* CsCdBiBr6 [#149]: PET-OMAD-S (machine-learned potential) bulk modulus 12 GPa
* Ti5NbCo4 [P4/mmm]: PBEsol bulk modulus 158 GPa
* La3Ir3Ga2 [Cmcm]: PET-OMat-S (machine-learned potential) bulk modulus 83 GPa
* Sr2Ni5PdSn [Cm]: PET-OMat-S (machine-learned potential) bulk modulus 81 GPa
* Ca4Ag3Bi [#166]: PBEsol bulk modulus 41 GPa
* Ta4Ir5Zn [#123]: PET-OMat-S (machine-learned potential) bulk modulus 237 GPa
* Co3PdFe [#63]: EAM (force field) bulk modulus 174 GPa
* γ′-Fe3PtN: PET-OMat-S (machine-learned potential) bulk modulus 175 GPa
* Fe3Co3Pt2 [#69]: PBEsol bulk modulus 206 GPa
* TiIrCo4 [#216]: MACE-MPA-0 (machine-learned potential) bulk modulus 209 GPa
* molybdenum monoboride [#62]: SevenNet-0 (machine-learned potential) bulk modulus 314 GPa [measured: MoB (I41/amd): bulk modulus 311 GPa (powder, angle-dispersive X-ray diffraction in a diamond anvil cell)]
* CaAg2Zn2 [#139]: PBEsol bulk modulus 68 GPa
* Y2RhAl8 [#123]: PET-OMat-S (machine-learned potential) bulk modulus 86 GPa
* V3Mo5 [#123]: PBEsol bulk modulus 254 GPa
* Ti4Ru2Ir [#2]: PET-OMat-S (machine-learned potential) bulk modulus 192 GPa
* Ca3SiS [Imma]: r2SCAN bulk modulus 41 GPa
* Zr2NbCN2 [#139]: PBEsol bulk modulus 279 GPa
* perovskite rubidium copper trifluoride [#140]: SevenNet-l3i5 (machine-learned potential) bulk modulus 30 GPa
* AuSnSb [#146]: MACE-MPA-0 (machine-learned potential) bulk modulus 50 GPa
* ordered Sn0.125Ge0.6875Si0.1875 [#6]: GFN1-xTB (tight binding) bulk modulus 69 GPa
* Cu2In2TeSeS2 [#1]: PET-OMat-S+D3(BJ) (machine-learned potential) bulk modulus 60 GPa
* Fe2CoB2 [#127]: PET-OMat-S (machine-learned potential) bulk modulus 234 GPa
* AlGa3S4Se2 [#8]: r2SCAN bulk modulus 32 GPa
* Fe5Pd [#10]: EAM (force field) bulk modulus 176 GPa
* Hf6ZrTiN2 [Fm-3m]: HSE06 bulk modulus 150 GPa
* Ti3GaO [#63]: MACE-MPA-0 (machine-learned potential) bulk modulus 164 GPa
* CaPdGa2Ge [I4mm]: MACE-MPA-0 (machine-learned potential) bulk modulus 58 GPa
* VMoNi12Ga2 [#139]: PET-OMat-S (machine-learned potential) bulk modulus 194 GPa
* Li3WO3F3 [#146]: PET-MAD-S 1.6 (machine-learned potential) bulk modulus 66 GPa
* Hf4Ta4Ga3Si [#3]: PET-OMat-S (machine-learned potential) bulk modulus 150 GPa
* Nb4InB2P [#187]: PET-OMAD-S (machine-learned potential) bulk modulus 157 GPa
* In3GaPSb3 [#8]: PBEsol bulk modulus 49 GPa